First-principles data

Within HSE06@PBE, wurtzite cadmium telluride (space group P6$_3$mc, #186) ((0001) in-plane biaxial strain of -0.8%) is found to have a calculated direct gap E$_g$,dir of 1.533 eV. Experimentally, CdTe (P63mc) has a band gap of 1.47 eV (film, UV-Vis absorption).